Calculated properties

According to BEEF-vdW, tetragonal NbNi6Ga in P4/mmm has a volume of 12.1 Å³/atom.

According to SevenNet-0 (machine-learned potential), tetragonal Ir3Cu in P4/mmm has a formation energy of 0.10 eV/atom.

At the HSE level, monoclinic TeO2 in C2 shows a computed band gap of 4.32 eV. Experiment gives TeO2 (P43212) a band gap of 3.69 eV (powder, 295 K, diffuse reflectance).

At the MACE-MPA-0 (machine-learned potential) level, tetragonal Sr2Au2CoO2S2 in I4/mmm shows a volume of 17.2 Å³/atom.

At the r²SCAN level, cubic BeZn3Se4 in P-43m shows a formation energy of -0.85 eV/atom.

At the TM level, rhombohedral Ti7VC4 in R3m shows a density of states within about 0.4 eV of the Fermi level of 0.621 states/eV per atom.

At the r2SCAN+rVV10 level, rhombohedral Cd2Zn3SSe4 in R3m (-1.5% (11-20) biaxial strain) shows an energy relative to the unstrained cell of 3.567 meV/atom and a mean in-plane stress, positive in tension of -1.580 GPa.

At the r²SCAN level, orthorhombic FrCs3Br4 in Cmmm shows a lowest optical phonon at the zone centre (negative if imaginary) of 21.61 cm⁻¹.

According to PBEsol+D3(BJ), NaSnN in P63mc has a volume of 16.9 Å³/atom. Experiment gives NaSnN (P63mc) a volume of 17.44 Å³/atom (220 K, diffraction).

At the HSE level, β-Sn (under uniaxial strain of -0.5% in the [001] direction) shows a lowest optical phonon at the zone centre (negative if imaginary) of 46.78 cm⁻¹.

At the PET-OMat-S (machine-learned potential) level, trigonal RuMoSi4C6 in P3m1 shows a shear modulus (Hill average) of 99.59 GPa, a Young's modulus (Hill average) of 257.0 GPa, an elastic constant C11 of 334.4 GPa, an elastic constant C12 of 112.3 GPa, an elastic constant C13 of 134.9 GPa and an elastic constant C33 of 421.1 GPa.

At the PET-OMat-S (machine-learned potential) level, trigonal Cu3Al3SeS5 in P31m shows a formation energy of -0.66 eV/atom.

At the DFT-LDA level, PdPtH6 in R-3 (-0.8% biaxial strain in the (10-10) plane) shows a volume of 7.6 Å³/atom.

According to WC, tetragonal Zn2SnS4 in I-4 has a volume of 21.6 Å³/atom.

According to PBE0, rhombohedral Sc2SiGeSe6 in R3 (-4.5% (0001) biaxial strain) has a computed band gap of 2.16 eV.

According to GGA-PBEsol, tetragonal RbK4AgO2Te in P4/mmm (remark: doubtful) has a hole mass (harmonic mean over directions) of 1.945 m_e.

According to rev-vdW-DF2, rhombohedral NaTlO in R-3m has a lowest optical phonon at the zone centre (negative if imaginary) of 33.26 cm⁻¹.

At the SCAN level, cubic BaHfIrAl in F-43m shows a median energy of the optical transitions of 1.795 eV.

According to HSEsol, pyrochlore Lu2Ti2O7 in Fd-3m (pressure: 4.5 GPa) has a computed smallest direct gap of 4.311 eV.

According to HSE, Au2Al in Cmmm has a volume of 16.6 Å³/atom.

According to r²SCAN, monoclinic Na2CaHfTe4 in P2/m (pressure: 8 GPa) has a lowest optical phonon at the zone centre (negative if imaginary) of 51.41 cm⁻¹.

At the rVV10 level, 1T-NbSe2 (under uniaxial strain of -0.75% in the [1-100] direction) shows a lowest optical phonon at the zone centre (negative if imaginary) of 140.7 cm⁻¹.

According to DFT-LDA, Sb3AsS2Se4 in Cm has a volume of 23.7 Å³/atom.

At the PET-MAD-S 1.6 (machine-learned potential) level, HfTi3Zr4N2 in Fmmm shows a volume of 16.9 Å³/atom.